Calculated properties

compound & space group & case & functional & remark & result & experiment \\
\hline
hafnium nitride & P6$_3$/mmc & - & DFT-PBEsol & - & logarithmically averaged phonon energy ħω_log 28.3 meV; clean-limit London penetration depth 42 nm; ξ$_0$ (clean limit) 4832 nm; twice the first moment of the Eliashberg function α²F(ω) 593 meV² & - \\
AlTaWO$_7$ & R3m & - & DFT-r2SCAN & - & magnetization M 0.00 μB/atom & - \\
Li$_4$Zn$_3$Ge & P$\bar{4}$m2 & wavelength: 633, thickness: 10 & PBEsol, for the best-conducting or the mean polarisation & above a zero of ε1 at 1.99 eV that is too damped to count & ħω_p of the lowest plasmon (most conductive polarisation or polarisation average) 12.36 eV & - \\
cadmium diphosphide & I4$_1$22 & - & r2SCAN+rVV10 & - & V/N 22.0 Å³ per atom & CdP2 (Pna21): volume = 23.07 Å³/atom (diffraction) \\
Zr2CuSb3 & P-4m2 & - & r2SCAN+rVV10, from the optical spectrum & - & Drude plasma frequency 3.62 eV & - \\
Sr2ScAsO6 & Fm-3m & temperature: 300 & PET-OMAD, anharmonic (SCPH), static frequency at 300 K, on a structure that the potential relaxed and DFT didn't & - & static ω(Γ) of the lowest optical branch at T = 300 K (SCPH, MLIP) -21 1/cm & - \\
stannite Cu2HgSiTe4 & I-42m & - & r2SCAN+rVV10 & - & density ρ 6.53 g cm⁻³; energy above the lowest-energy combination of other phases -5 meV atom⁻¹; E$_{coh}$ per atom 3.11 eV atom⁻¹ & density = 6.5416 g/cm³ (tetragonal, calculated from X-ray cell) \\
c-boron nitride & - & - & DD-RSH-CAM & - & theoretical DD-RSH-CAM minimum direct gap minus fundamental gap 5.06 eV & - \\
CdGa$_2$I$_2$Br$_6$ & P$\bar{3}$ & - & r2SCAN, averaged at 300 K & - & average effective mass of holes 2.69 m_0 & - \\
silver hexafluorogermanate & P$\bar{3}$1m & - & r2SCAN+D4 & - & theoretical band gap E$_g$ 2.03 eV & - \\
AcBO$_3$ & R3m & - & r2SCAN+rVV10 & - & min. optical phonon freq. 178 1/cm; maximum phonon frequency ω$_{max}$ at Γ (with NAC) 1375 1/cm; total hyperbolic bandwidth 204 1/cm; frequency of the softest polar mode 185 1/cm & - \\
NaLiZnSe2 & P3m1, No. 156 & - & DFT-r2SCAN & - & CBM effective mass 0.18 m_0 & - \\
WPoOCl$_6$ & C2 & - & DFT-HSE06 & - & theoretical band gap E$_g$ 0.61 eV & - \\
LuYS$_3$ & Pnma & - & r2SCAN with independent particles and HSE06's gap, where absorption reaches 1 per μm & by direct transitions alone, 0.63 eV above the indirect gap & photon energy at which the absorption coefficient reaches 1 μm⁻¹ 2.15 eV & - \\
potassium tritelluride & Pnma & - & r2SCAN+rVV10 & - & density ρ 4.16 g cm⁻³; energy above the lowest-energy combination of other phases -29 meV atom⁻¹; E$_{coh}$ per atom 2.73 eV atom⁻¹ & - \\
cadmium cyanamide & R$\bar{3}$m & - & DD-RSH-CAM with spin-orbit coupling & - & theoretical band gap E$_g$ 4.63 eV & - \\